Calculated properties

According to r²SCAN+rVV10, scandium antimonide (Sc5Sb3) in Pnma has a formation energy of -0.99 eV/atom. As measured, it has a formation enthalpy of -763 kJ/mol (give or take 0.029, at 298 K, by direct synthesis calorimetry).
According to r²SCANh, chalcopyrite ZnSiAs2 has a formation energy of -0.30 eV/atom. In the lab, it shows a formation enthalpy of -92.9 kJ/mol.
At the r2SCAN level, strontium gold germanide (SrAu2Ge2) in I4/mmm shows a formation energy of -0.51 eV/atom.
At the HSE06 level, Nb4In3Bi8SbO28 in P2/m shows a formation energy of -1.69 eV/atom.
At the r²SCAN+rVV10 level, cadmium zinc sulfide (Cd2Zn3S5) in C2 shows a formation energy of -0.89 eV/atom.
According to r²SCAN+rVV10, KInTe2 in I-42d has a formation energy of -0.81 eV/atom.
According to r2SCAN, AuInSe2 in I-42d has a formation energy of -0.38 eV/atom.
According to HSE06, magnesium beryllium telluride (MgBeTe2) in I-42d has a formation energy of -0.73 eV/atom.
According to r²SCANh, Sn7VO16 in Immm has a formation energy of -1.96 eV/atom.
At the r2SCAN level, lanthanum iridium germanide (LaIr4Ge6) in I-42m shows a formation energy of -0.53 eV/atom.
According to r2SCAN, intermetallic Ca5In3 in I4/mcm has a formation energy of -0.47 eV/atom.
At the HSE06 level, strontium magnesium phosphide (SrMg2P2) in P-3m1 shows a formation energy of -1.09 eV/atom.
At the HSE06 level, Ca2Cu2HfS5 in C2/m shows a formation energy of -1.48 eV/atom.
At the r²SCAN+rVV10 level, scandium hafnium nitride (ScHfN2) in P6_3/mmc shows a formation energy of -2.14 eV/atom.
According to r²SCAN+rVV10, Pb15AuTe24 in P1 has a formation energy of -0.28 eV/atom.
According to r2SCAN, intermetallic ZrRh3Zn2 in P-3m1 has a formation energy of -0.73 eV/atom.
According to HSEsol, Hg3ZnTe4 in I-42m has a formation energy of -0.34 eV/atom.
According to r2SCAN, B-Ho2O3 has a formation energy of -3.90 eV/atom. In the lab, Ho2O3 (Ia-3) shows a formation enthalpy of -450 kcal/mol.
According to r2SCAN, potassium protactinium oxide (KPaO3) in Pm-3m has a formation energy of -3.37 eV/atom.
At the r2SCAN level, Cu15Si4 in I-43d shows a formation energy of -0.08 eV/atom.
According to HSE06, magnesium vanadium oxide (Mg2VO3) in P-3m1 has a formation energy of -2.70 eV/atom.
According to HSE06+D3, Bi2SnS4 in R-3m has a formation energy of -0.40 eV/atom.
At the HSE06 level, ScInP2O8 in C2/m shows a formation energy of -2.57 eV/atom.
At the r2SCAN level, intermetallic Zr2ZnAl3 in R-3m shows a formation energy of -0.58 eV/atom.